- CaZn2Sb2 (P-3m1): LAK (remark: doubtful: the cell isn't fully relaxed) electronic DOS in a window of about ±0.4 eV centered on the Fermi energy 0.027 states/eV per atom
- monoclinic sodium hydroxide, (010) facet, d_slab = 11.8 Å: r²SCAN+D3(BJ) E_vac − E_VBM 4.31 eV
- Pb₃Ru₄Si (R3), point defect Vac_{Si}×, 32-atom host supercell: DFT (PBEsol) (remark: doubtful: the moment doesn't fit the electron count, so bands are partly filled on this k-mesh) total spin moment ms of the cell 0.777 Bohr magnetons, max. atomic spin moment ms 0.087 Bohr magnetons
- PtSeTe (P3m1), point defect Fᵢ×, 27-atom host supercell: PBE+D3(BJ) maximum atomic displacement in the host lattice 0.213 Å
- Ba2ZrSnO6 (P4/mmm), neutral Sn vacancy, 40-atom cell: DFT (PBE) total spin moment ms of the cell 4 Bohr magnetons, max. atomic spin moment ms 0.339 Bohr magnetons
- silver indium selenide (P3m1): MACE-MPA-0 (machine-learned potential) (remark: without LO-TO splitting) highest Γ-point phonon frequency 203 1/cm [measured: AgInSe2 (I-42d): highest zone-centre phonon = 219 cm⁻¹ (single crystal, polarised far-infrared reflectivity at room temperature)]
- Mo₂WSi₆ (C222): MACE-MPA-0 (machine-learned potential) lowest ω_opt(Γ) (< 0 if imaginary) 138.8 1/cm
- BaSrBi (I4/mmm), (100) surface, 10.2 Å film: DFT-LDA (remark: doubtful: it includes the strain energy of another functional's geometry) specific surface energy 0.59 J/m^2
- ZrHf₂S₆ (C2/m), two-dimensional structure, 2-layer stack: HSE06@PBE E_vac − E_VBM 6.87 eV
- GaAlPSb (P3m1): DFT (PBE) a 4.124 Å, c lattice constant 6.815 Å
- AgO₄I (I4̄2m), (110) facet, d_slab = 7.4 Å: DFT (PBEsol) EA 6.14 eV
- YCrO3 (Pnma), (100) surface, 5.6 Å film: r2SCAN meta-GGA (remark: not the ground state) theoretical band-gap energy 1.33 eV
- AlAu₂, (110)-oriented film, slab thickness of about 9 Å: DFT-LDA theoretical band-gap energy 0.00 eV
- InAlO3 (P63/mmc), neutral O vacancy (4-fold site), 30-atom cell, from the pure elements: DFT (PBE) formation energy 4.46 eV
- Sb₃AsSe₃ (R3m): SCAN theoretical widest DOS gap near the Fermi level EF 1.531 eV, theoretical HOMO-LUMO energy gap ΔEHL 1.531 eV
- Mg3ZnO4 (R-3m), neutral Zn-on-Mg antisite (site 2 of 2), 32-atom cell, from the pure elements: DFT (PBEsol) formation energy 2.84 eV
- Al₃GaO₆ (R3), point defect Ga_{Al}× (site 2 of 3), 40-atom host supercell: LAK theoretical widest DOS gap near the Fermi level EF 5.800 eV, theoretical HOMO-LUMO energy gap ΔEHL 5.800 eV [measured: Al3GaO6 (alloy, R-3c): band gap = 7.88 eV (film, XPS energy-loss onset)]
- chalcopyrite silver gallium sulfide (I4̄2d): r2SCAN meta-GGA theoretical min. direct gap 1.541 eV [measured: band gap = 2.65 eV]
- Ti (P6/mmm), (11-20) surface, 11.4 Å film: r2SCAN meta-GGA electronic DOS in a window of about ±0.2 eV centered on the Fermi energy 1.349 states/eV per atom
- CaCu5-type Cu₅La: DFT (PBEsol) formation energy per atom -0.13 eV atom⁻¹ [measured: formation enthalpy = -75.7 kJ/mol (298 K)]
- MnP-type SnPd, (001) facet, d_slab = 12.6 Å: r2SCAN meta-GGA electronic DOS in a window of about ±0.2 eV centered on the Fermi energy 0.445 states/eV per atom
- Cu3Au-type Pt₃Mn, (111) facet, d_slab = 15.6 Å: DFT (PBEsol) specific surface energy 2.01 J/m^2
- PdTeSe (P3m1), (112̄0) facet, d_slab = 7.8 Å: DFT (PBEsol) theoretical band-gap energy 0.00 eV
- cadmium metastannate (C2/m), point defect Sb_{Sn}, 25% Sb-doped: optB88-vdW theoretical widest DOS gap near the Fermi level EF 0.279 eV, theoretical HOMO-LUMO energy gap ΔEHL 0.000 eV [measured: undoped CdSnO3 (perovskite): band gap = 3.0 eV]
- Ga₄SeS₃ (P3m1), point defect Vac_{S}× (site 1 of 3), (0001)-oriented, in-plane biaxial strain of -0.8%, supercell size 32 atoms: DFT-LDA theoretical widest DOS gap near the Fermi level EF 0.447 eV, theoretical HOMO-LUMO energy gap ΔEHL 0.447 eV
- CdZnS2 (P3m1), neutral S vacancy (next to 3 Cd and 1 Zn), 36-atom cell: DFT (PBE) mean outward displacement of first-shell atoms from the defect site -0.266 Å, maximum atomic displacement in the host lattice 0.578 Å
- MnP-type nickel monosilicide (Pnma), point defect Ge_{Si}, 1 out of 16: DFT (PBEsol) substitution energy E_sub 0.52 eV
- Al₂Ta₃Zr₃C₄ (P3̄m1), point defect Vac_{Ta}× (6-fold site), 36-atom host supercell: DFT (PBEsol) electronic DOS in a window of about ±0.4 eV centered on the Fermi energy 0.377 states/eV per atom
- CdBaAs₂O₇ (P1̄): DFT (PBEsol) a 5.835 Å, cell parameter along the b axis 7.335 Å, c lattice constant 7.735 Å, D_calc 5.266 g/cm^3, ⟨dNN⟩ 1.840 Å, average distance from Ba to its 9 nearest neighbors 2.847 Å [measured: a = 5.811, b = 7.295, c = 7.72 Å (single crystal, single-crystal X-ray diffraction, on the paper's own axes)]
- Mg4ZnO5 (R-3m), In substituting for Zn, 1 in 4: DFT-LDA (remark: doubtful) total spin moment ms of the cell 0.000 Bohr magnetons, max. atomic spin moment ms 0.000 Bohr magnetons
- rutile hafnium oxide (P4₂/mnm), (001) facet, d_slab = 6.4 Å: HSE06@PBE theoretical band-gap energy 5.84 eV [measured: bulk HfO2 (monoclinic, P21/c): band gap = 6.0 eV (approximate)]
- K2NiF4-type RuBa₂O₄: DFT (PBE) average volume per atom 15.8 Å³ per atom